First-principles data

With PBEsol, we obtain for Sr2TiRuO6 in P4/mmm (remark: doubtful) a spin polarisation in the vicinity of the Fermi level of 18.54 % and a highest spin magnetic moment among all atomic sites of 0.343 μB.

Calculations on TaMo in Cmmm with LDA yield a ΔH_f of -0.11 eV atom⁻¹.

Calculations on HfSnS2Se2 in P3m1, trigonal with r2SCAN+D3(BJ) yield a lowest ω_opt(Γ) (< 0 if imaginary) of 19.52 cm^-1.

With SCAN, we obtain for Zr2TiPtSi4 in Pm (+2% biaxial strain in the (001) plane, other dimensions held) a density of states N(E) averaged over approximately E_F ± 0.2 eV of 0.475 states/eV per atom.

With r2SCAN, we obtain for TaVO5 in P21/m a cell volume per atom of 12.9 Å^3/atom. In the lab, TaVO5 (Pnma) shows a volume of 16.19 Å³/atom (diffraction).

Calculations on rhombohedral Sb in R-3m (+2.25% biaxial strain in the (0001) plane, other dimensions held) with LDA yield an elastic strain energy of 10.53 meV per atom and a mean in-plane stress σ_∥ (positive = tensile) of 2.830 GPa.

Calculations on CaSe2 in I4/mmm, tetragonal with rVV10 (remark: without LO-TO splitting) yield an ω_max(Γ) of 235 cm^-1.

Calculations on HfRh3 in Pm-3m, cubic ((001) in-plane biaxial strain of -3.6%, no out-of-plane cell relaxation) with PBEsol yield a lowest ω_opt(Γ) (< 0 if imaginary) of 153.2 cm^-1.